At the vdW-DF3-opt2 level, full-Heusler HfRu2Sn shows a lattice constant a of 6.401 Å.

At the BLYP level, orthorhombic GdSi (Pnma) shows a lattice constant a of 8.169 Å, a lattice constant b of 3.922 Å and a lattice constant c of 5.848 Å. Experiment gives it a = 7.973, b = 3.858, c = 5.753 Å (diffraction, on the paper's own axes).

According to LDA, Cu2ZnSnSe4 (I-42m) has a lattice constant a of 5.597 Å and a lattice constant c of 11.189 Å. When it is measured, a = 5.696, c = 11.385 Å.

According to rev-vdW-DF2, monazite LaO4P has a lattice constant a of 6.511 Å, a lattice constant b of 7.091 Å, a lattice constant c of 8.296 Å and a cell angle β of 126.49 degrees. In the lab, LaO4P (P21/c) shows a = 6.839, b = 7.075, c = 6.508 Å (monazite, P21/n setting, powder XRD, on the paper's own axes).

At the r2SCAN+D3 level, Heusler Co2SnTi shows a lattice constant a of 6.023 Å. In experiments on it, a = 6.077 Å (Heusler).

According to HSE06, lacunar spinel AlS8V4 (F-43m) has a lattice constant a of 9.851 Å. Measurements on it find a = 9.656 Å (X-ray powder diffraction).

According to r2SCANh, B1 INa has a lattice constant a of 6.461 Å. When it is measured, a = 6.473 Å (rocksalt, 298 K).

According to HSE06, cubic F3KMn has a lattice constant a of 4.209 Å. Experimentally, it has a = 4.19 Å (perovskite, cubic or pseudocubic perovskite cell).

At the MS2 level, Heusler Pd2TiSn (Fm-3m) shows a lattice constant a of 6.410 Å. In experiments on Pd2TiSn (Fm-3m), a = 6.335 Å (cubic MnCu2Al-type full Heusler, 300 K, powder XRD).

According to AM05, orthorhombic B6LaNi12 (Cmc2_1) has a lattice constant a of 9.500 Å, a lattice constant b of 7.320 Å and a lattice constant c of 10.952 Å. Experimentally, B6LaNi12 (Cmc21) has a = 9.598, b = 7.414, c = 11.075 Å (diffraction, on the paper's own axes).

At the r2SCAN+D3 level, tetragonal GaTe2Tl (I4/mcm) shows a lattice constant a of 8.482 Å and a lattice constant c of 6.838 Å. When GaTe2Tl (I4/mcm) is measured, a = 8.429 Å.

At the PBE level, CsLu7S11 (Cmce) shows a lattice constant a of 15.396 Å, a lattice constant b of 13.441 Å and a lattice constant c of 18.917 Å. Experimentally, it has a = 15.228, b = 13.357, c = 18.777 Å (293 K, diffraction, on the paper's own axes).